Simulation summary

| crystal | space group | case | method | remark | result | experiment |
|---|---|---|---|---|---|---|
| Hf3TiSe8 | P2/m | - | r2SCAN-L | doubtful: it includes the strain energy of another functional's geometry | energy of formation -1.42 eV/atom | - |
| intermetallic Mg₂PdBi | P4/mmm, no. 123 | (110) facet, 7.0 Å film | DFT-r2SCAN | - | mean distance to the nearest neighbour 2.811 Å; distance between the film's outermost nuclei 4.943 Å; shortest distance between two atoms 2.573 Å | - |
| intermetallic Ta₃Mo | Immm, no. 71 | (010) facet, 9.2 Å film | r2SCAN+SOC | - | work function 4.78 eV | - |
| intermetallic Be₁₂Au | I4/mmm, no. 139 | Ag_Au, 1 in 4 | AM05 | doubtful: it includes the strain energy of another functional's geometry | substitution energy 0.46 eV | - |
| Li₂CaHfF₈ (lithium calcium hafnium fluoride) | I4̄, no. 82 | Hᵢ⁰, 24-atom cell | MS1 | - | net spin moment of the cell 1 μB | - |
| intermetallic Mg₅HfAu₆ | C2/m, no. 12 | - | DFT (LDA) | - | calculated band gap 0.00 eV | - |
| intermetallic ScNbCo₂ | P4/mmm, no. 123 | (110) facet, 4.3 Å film | PET-OMat-S (machine-learned potential) | - | surface energy 1.43 J/m2 | - |
| Ca5CoO6 | C2/m | - | DFT-PBEsol | - | largest spin moment on one atom 2.546 μB | - |
| ZrSe₃ (zirconium selenide) | P2₁/m, no. 11 | Mo_Zr, 1 in 12 | SCAN+rVV10 | doubtful: the moment doesn't fit the electron count, so bands are partly filled on this k-mesh | calculated gap between filled and empty levels 0.000 eV | - |
| alpha-Al₂O₃ | - | P_Al, 1 in 16 | DFT-HSE06 | - | calculated widest gap near the Fermi level 4.861 eV; calculated gap between filled and empty levels 4.861 eV | undoped Al2O3 (R-3c): band gap 9.0 eV |
| Sr2MgH6 | P-3m1 | - | DFT-PBEsol | - | reflectance at 589 nm 17.18 %; refractive index at 589 nm 2.416; extinction coefficient at 589 nm 0.000; refractive index at 193 nm 1.608; extinction coefficient at 193 nm 1.599 | - |
| SnPb₅S₃Se₃ | P3m1, no. 156 | - | PET-OMAD-S (machine-learned potential) | - | elastic constant C44 44.55 GPa; Poisson's ratio (Hill average) 0.296 | - |
| WSi₂C₃ | I4̄m2, no. 119 | - | DFT-r2SCAN | - | volume 11.3 Å³/atom | - |
| Co₃Al₃Si (cobalt aluminum silicide) | R3̄m, no. 166 | As_Si, 1 in 4 | DFT-PBEsol | - | density of states within about 0.4 eV of the Fermi level 0.588 states/eV per atom; spin polarisation near the Fermi level -1.95 %; largest spin moment on one atom 0.266 μB | - |
| intermetallic TaV₂ | P6₃/mmc, no. 194 | - | MACE-MPA-0 (machine-learned potential) | - | energy of formation -0.11 eV/atom | - |
| CaMg₃O₈ (calcium magnesium oxide) | R3̄, no. 148 | - | DFT-HSE06 | - | density 3.265 g/cm³; mean distance to the nearest neighbour 1.690 Å; lattice constant a 7.022 Å; lattice constant c 8.609 Å; mean distance from Mg to its 6 nearest neighbours 2.095 Å; mean distance from Ca to its 6 nearest neighbours 2.336 Å | - |
| Ba2SiS4 | P21/m | - | DFT-HSE06 | - | calculated band gap 4.13 eV | - |
| TiTaMn | I4mm | (100) surface, 10.6 Å film | DFT-PBEsol | - | surface energy 2.80 J/m2 | - |
| intermetallic Ba₂ZnIn | Fm3̄m, no. 225 | (110) facet, 5.8 Å film | DFT-HSE06 | - | density of states within about 0.2 eV of the Fermi level 1.035 states/eV per atom | - |
| thortveitite-type In₂Si₂O₇ | - | Se_In, 1 in 6 | r2SCAN+rVV10 | doubtful: it includes the strain energy of another functional's geometry | substitution energy 5.80 eV | - |
| chalcopyrite CdGeP2 | I-42d | Sc substituting for Cd, 1 in 8 | DFT-r2SCAN | - | substitution energy -0.84 eV | - |
| Pd₃NiSi₄ (palladium nickel silicide) | Pm, no. 6 | - | TASK | - | density of states within about 0.4 eV of the Fermi level 0.262 states/eV per atom | - |
| Zr₃TaN₂ (zirconium tantalum nitride) | Cmcm, no. 63 | (100) facet, 11.4 Å film | DFT-HSE06 | - | calculated band gap 0.00 eV | - |
| ScInTe₂ (scandium indium telluride) | R3m, no. 160 | Bi_Te (site 1 of 2), 1 in 14 | HISS | - | density of states within about 0.4 eV of the Fermi level 0.095 states/eV per atom | - |